Simulation summary

At the GGA-PBE level, Ga2Al2Sb3As (R3m) (+1% biaxial strain in the (11-20) plane) (remark: doubtful: the gap is so narrow that the bands may be crossed or inverted) shows a calculated minimum direct band gap of 0.029 eV.

According to GGA-PBEsol, SnSi3C4 (P-43m) (-1% uniaxial strain along [111]) has a V/N of 11.5 Å³ per atom.

According to GGA-PBEsol, Cs2NiO2 (I4/mmm) (-2.4% biaxial strain in the (001) plane, other dimensions held) has a maximum site-projected spin moment of 1.177 Bohr magnetons, a total energy per atom referenced to zero strain of 5.899 meV/atom and an average in-plane normal stress (+ tensile, − compressive) of -1.501 GPa.

At the DFT-LDA level, CrSe2 (P-3m1) (-0.75% biaxial strain in the (0001) plane) shows a calculated VBM–CBM gap of 0.00 eV. Experimentally, CrSe2 (1H (trigonal prismatic) monolayer, P63/mmc) has a band gap of 0.75 eV (monolayer, film, nanostructure, scanning tunneling spectroscopy).

According to PET-OMAD-S (machine-learned potential), TiMo3C4 (C2/m) has a lowest ω_opt(Γ) (< 0 if imaginary) of -85.45 1/cm.

At the GFN1-xTB (tight binding) level, PbSi4C7 (P-6) shows a V/N of 14.6 Å³ per atom.

At the vdW-DF-cx level, ZrNbCN (P4/mmm) shows a V/N of 11.6 Å³ per atom.

At the rev-vdW-DF2 level, ZrSn2S3Se3 (Cm) shows a formation enthalpy of -0.75 eV per atom.

At the WC level, HgCd2SeTe2 (I-4m2) (remark: doubtful: the gap is so narrow that the bands may be crossed or inverted) shows a calculated VBM–CBM gap of 0.13 eV.

At the GGA-PBEsol level, HgZnS2 (Cm) (-3% uniaxial strain along [010]) shows an electron band mass of 0.07 m₀.

At the PET-OMat-S (machine-learned potential) level, Ta2NbP3 (P-6) shows a lowest ω_opt(Γ) (< 0 if imaginary) of 17.10 1/cm.

At the GGA-PBEsol level, Cd2HfGeO6 (R3) (at 4 GPa) shows a lattice parameter a of 5.374 Å, a density ρ of 8.467 g/cm^3, a mean nearest-neighbour distance of 1.969 Å and a mean distance between the cadmium site and the 3 closest atoms of 2.175 Å.

At the PBE+U level, K4MnZn3F12 (R-3m) shows a lattice parameter a of 5.969 Å and a c of 30.00 Å.

According to GGA-PBEsol, MgCdAl4O8 (F-43m) has a low-frequency dielectric constant of 8.8.

At the GGA-PBEsol level, TaHf2NbSi4 (Pmmm) shows a N(E) within ~0.2 eV of E_F of 0.449 states/eV per atom.

According to MACE-MPA-0 (machine-learned potential), MgCdZn8O10 (P3m1) has a lowest ω_opt(Γ) (< 0 if imaginary) of 27.68 1/cm.

According to r²SCAN, MgMnAlO4 (Imma) has a maximum site-projected spin moment of 3.710 Bohr magnetons.

At the MACE-MPA-0 (machine-learned potential) level, Sc6InN7 (Immm) (at 3 GPa) shows a V/N of 11.5 Å³ per atom.

According to GGA-PBEsol, Cd3ZnS4 (P-43m) (-0.5% biaxial strain in the (001) plane) (remark: without LO-TO splitting) has a highest phonon wavenumber at q = 0 (without LO–TO splitting) of 299 1/cm.

At the PBE+D3(BJ) level, HfSSe (P3m1) (at 2 GPa) shows a V/N of 21.8 Å³ per atom.

According to GGA-PBEsol, ZrSiCSn (Pmn21) (on the lattice of GeSiCSn) has a mean nearest-neighbour distance of 2.188 Å and an average Zr-site bond length (first coordination sphere) of 2.825 Å.

At the r²SCAN level, PdIrGeSi (Pm) (remark: doubtful: it includes the strain energy of another functional's geometry) shows a formation enthalpy of -0.54 eV per atom.

According to GGA-PBE, BaLaCu2O6 (P4/mmm) has an arithmetic mean of the Voigt and Reuss shear moduli of 73.23 GPa, an isotropic Young's modulus in the Voigt–Reuss–Hill (VRH) scheme of 187.6 GPa, an elastic stiffness constant C11 of 239.3 GPa, an elastic stiffness constant C12 of 98.57 GPa, an elastic stiffness constant C13 of 91.86 GPa and an elastic stiffness constant C33 of 239.7 GPa.

According to GGA-PBE, HfPtSe4 (P-3m1) (remark: doubtful: it includes the strain energy of another functional's geometry) has a formation enthalpy of -0.85 eV per atom.